compound & space group & system & theory & remark & result & lab value \\
\hline
Mg$_5$S$_4$Se & No. 160 & - & PET-MAD-S 1.6 (machine-learned potential) & - & G$_{Hill}$ 19.75 GPa; Young's modulus (Voigt–Reuss–Hill average) 52.95 GPa; elastic stiffness constant C$_{11}$ 84.45 GPa; elastic stiffness constant C$_{12}$ 45.31 GPa; elastic stiffness constant C$_{13}$ 37.43 GPa; elastic stiffness constant C$_{33}$ 90.03 GPa & - \\
Co$_2$PtNi$_2$ & No. 160 & - & EAM (force field) & - & G$_{Hill}$ 60.90 GPa; Young's modulus (Voigt–Reuss–Hill average) 164.1 GPa; elastic stiffness constant C$_{11}$ 278.8 GPa; elastic stiffness constant C$_{12}$ 140.3 GPa; elastic stiffness constant C$_{13}$ 119.9 GPa; elastic stiffness constant C$_{33}$ 297.9 GPa & - \\
Mn2NiSn & Ama2 & - & PET-OMat-S (machine-learned potential) & - & G$_{Hill}$ 69.70 GPa; Young's modulus (Voigt–Reuss–Hill average) 155.0 GPa & - \\
MgSiN2 & P3m1 & - & GGA-PBE & - & G$_{Hill}$ 81.47 GPa; Young's modulus (Voigt–Reuss–Hill average) 206.6 GPa; elastic stiffness constant C$_{11}$ 284.1 GPa; elastic stiffness constant C$_{12}$ 102.6 GPa; elastic stiffness constant C$_{13}$ 63.35 GPa & MgSiN2 (Pna21): shear modulus = 113 GPa (powder), Young's modulus = 281 GPa (ceramic) \\
PtAu & No. 221 & - & EAM (force field) & - & G$_{Hill}$ 32.57 GPa; Young's modulus (Voigt–Reuss–Hill average) 93.22 GPa; total energy with respect to the CuPt structure type -28.92 meV atom⁻¹; Poisson's ratio ν$_H$ in the Hill approximation 0.431 & - \\
NiS & No. 131 & - & GGA-PBEsol & - & G$_{Hill}$ 22.26 GPa; Young's modulus (Voigt–Reuss–Hill average) 62.92 GPa; elastic stiffness constant C$_{11}$ 187.0 GPa; elastic stiffness constant C$_{12}$ 42.72 GPa; elastic stiffness constant C$_{13}$ 109.0 GPa; elastic stiffness constant C$_{33}$ 253.9 GPa & - \\
Sc$_3$GaN$_4$ & No. 221 & - & GGA-PBE & - & G$_{Hill}$ 140.1 GPa; Young's modulus (Voigt–Reuss–Hill average) 338.7 GPa; elastic stiffness constant C$_{11}$ 352.0 GPa; elastic stiffness constant C$_{12}$ 114.4 GPa; elastic stiffness constant C$_{44}$ 156.5 GPa; Poisson's ratio ν$_H$ in the Hill approximation 0.208 & - \\
RbBiF$_4$ & No. 166 & - & SevenNet-l3i5 (machine-learned potential) & - & G$_{Hill}$ 18.38 GPa; Young's modulus (Voigt–Reuss–Hill average) 48.16 GPa; elastic stiffness constant C$_{11}$ 73.30 GPa; elastic stiffness constant C$_{12}$ 42.85 GPa; elastic stiffness constant C$_{13}$ 22.83 GPa; elastic stiffness constant C$_{33}$ 62.50 GPa & - \\
Al1 Hf3 Si3 V1 & Pm & - & PET-OMAD-S (machine-learned potential) & - & G$_{Hill}$ 82.90 GPa; Young's modulus (Voigt–Reuss–Hill average) 208.3 GPa & - \\
CuAu-ordered InGaSb$_2$ & No. 115 & - & GGA-PBE & doubtful & G$_{Hill}$ 21.42 GPa; Young's modulus (Voigt–Reuss–Hill average) 54.58 GPa; elastic stiffness constant C$_{11}$ 69.54 GPa; elastic stiffness constant C$_{12}$ 21.06 GPa; elastic stiffness constant C$_{13}$ 29.52 GPa; elastic stiffness constant C$_{33}$ 62.95 GPa & - \\
Hf$_2$TaNbC$_4$ & No. 139 & - & PET-OMAD-S (machine-learned potential) & - & G$_{Hill}$ 164.2 GPa; Young's modulus (Voigt–Reuss–Hill average) 407.0 GPa; highest Γ-point phonon frequency of the simulation cell 663.4 cm-1; energy difference ΔE with respect to the P4/mmm ordered configuration 3.241 meV atom⁻¹ & - \\
HfGeO$_4$ & No. 113 & - & MACE-MPA-0 (machine-learned potential) & - & G$_{Hill}$ 99.79 GPa; Young's modulus (Voigt–Reuss–Hill average) 254.2 GPa; elastic stiffness constant C$_{11}$ 239.9 GPa; elastic stiffness constant C$_{12}$ 153.2 GPa; elastic stiffness constant C$_{13}$ 129.7 GPa; elastic stiffness constant C$_{33}$ 408.2 GPa & - \\
Al$_3$PAs$_2$ & No. 156 & using the Ga$_3$PAs$_2$ cell parameters & GFN1-xTB (tight binding) & - & G$_{Hill}$ 26.05 GPa; Young's modulus (Voigt–Reuss–Hill average) 64.76 GPa; elastic stiffness constant C$_{11}$ 82.01 GPa; elastic stiffness constant C$_{12}$ 27.97 GPa; elastic stiffness constant C$_{13}$ 19.08 GPa; elastic stiffness constant C$_{33}$ 82.15 GPa & - \\
CoNiCuAl3 & P4mm & - & PET-OMat-S (machine-learned potential) & - & G$_{Hill}$ 70.13 GPa; Young's modulus (Voigt–Reuss–Hill average) 181.1 GPa; elastic stiffness constant C$_{11}$ 193.3 GPa; elastic stiffness constant C$_{12}$ 123.2 GPa; elastic stiffness constant C$_{13}$ 121.2 GPa; elastic stiffness constant C$_{33}$ 185.7 GPa & - \\
Al$_3$Ga$_3$WO$_{12}$ & No. 146 & - & PET-MAD-S 1.6+D3(BJ) (machine-learned potential) & - & G$_{Hill}$ 103.7 GPa; Young's modulus (Voigt–Reuss–Hill average) 270.0 GPa; elastic stiffness constant C$_{11}$ 365.4 GPa; elastic stiffness constant C$_{12}$ 145.6 GPa; elastic stiffness constant C$_{13}$ 173.5 GPa; elastic stiffness constant C$_{33}$ 332.5 GPa & - \\
TiVO4 & P21/m & - & MACE-MPA-0 (machine-learned potential) & - & G$_{Hill}$ 24.41 GPa; Young's modulus (Voigt–Reuss–Hill average) 68.04 GPa; Poisson's ratio ν$_H$ in the Hill approximation 0.394; aggregate compressional wave velocity V$_P$ 7.243 km s⁻¹; v$_t$ (polycrystal) 3.031 km s⁻¹; Debye temperature Θ$_D$ from the average sound velocity 397.3 K & - \\
AuGa$_2$ & No. 225 & - & MACE-MPA-0 (machine-learned potential) & - & G$_{Hill}$ 13.73 GPa; Young's modulus (Voigt–Reuss–Hill average) 38.57 GPa; elastic stiffness constant C$_{11}$ 78.60 GPa; elastic stiffness constant C$_{12}$ 61.42 GPa; elastic stiffness constant C$_{44}$ 18.80 GPa & - \\
In3AlAs3Bi & Amm2 & - & r2SCAN+D4 & - & G$_{Hill}$ 25.55 GPa; Young's modulus (Voigt–Reuss–Hill average) 66.26 GPa; Poisson's ratio ν$_H$ in the Hill approximation 0.297; aggregate compressional wave velocity V$_P$ 3.913 km s⁻¹; v$_t$ (polycrystal) 2.104 km s⁻¹; Debye temperature Θ$_D$ from the average sound velocity 227.8 K & - \\
zinc-blende SiGe & - & - & r²SCAN & - & G$_{Hill}$ 62.83 GPa; Young's modulus (Voigt–Reuss–Hill average) 151.2 GPa; elastic stiffness constant C$_{11}$ 148.0 GPa; elastic stiffness constant C$_{12}$ 53.23 GPa; elastic stiffness constant C$_{44}$ 75.88 GPa & - \\
GaN & - & 10 GPa & GGA-PBEsol & - & G$_{Hill}$ 108.6 GPa; Young's modulus (Voigt–Reuss–Hill average) 281.7 GPa; ΔH relative to P63/mmc -220.3 meV atom⁻¹ & GaN (P63mc) at ambient pressure: shear modulus = 118 GPa, Young's modulus = 294 GPa \\
BaMgC$_2$O$_6$ & No. 166 & - & MACE-MPA-0 (machine-learned potential) & - & G$_{Hill}$ 32.31 GPa; Young's modulus (Voigt–Reuss–Hill average) 83.70 GPa; elastic stiffness constant C$_{11}$ 173.9 GPa; elastic stiffness constant C$_{12}$ 64.55 GPa; elastic stiffness constant C$_{13}$ 32.86 GPa; elastic stiffness constant C$_{33}$ 73.72 GPa & - \\
SrSnTi$_2$O$_6$ & No. 123 & - & MACE-MPA-0 (machine-learned potential) & - & G$_{Hill}$ 91.85 GPa; Young's modulus (Voigt–Reuss–Hill average) 235.4 GPa; elastic stiffness constant C$_{11}$ 303.9 GPa; elastic stiffness constant C$_{12}$ 113.7 GPa; elastic stiffness constant C$_{13}$ 115.4 GPa; elastic stiffness constant C$_{33}$ 318.0 GPa & - \\
Li6BiAs & P4/mmm & - & MACE-MPA-0 (machine-learned potential) & - & G$_{Hill}$ 25.25 GPa; Young's modulus (Voigt–Reuss–Hill average) 59.18 GPa; elastic stiffness constant C$_{11}$ 77.73 GPa; elastic stiffness constant C$_{12}$ -10.19 GPa; elastic stiffness constant C$_{13}$ 23.20 GPa; elastic stiffness constant C$_{33}$ 42.57 GPa & - \\
Cu$_3$Co$_3$Ni$_4$ & No. 99 & - & MACE-MPA-0 (machine-learned potential) & - & G$_{Hill}$ 84.32 GPa; Young's modulus (Voigt–Reuss–Hill average) 218.1 GPa; elastic stiffness constant C$_{11}$ 312.6 GPa; elastic stiffness constant C$_{12}$ 75.46 GPa; elastic stiffness constant C$_{13}$ 139.0 GPa; elastic stiffness constant C$_{33}$ 252.8 GPa & - \\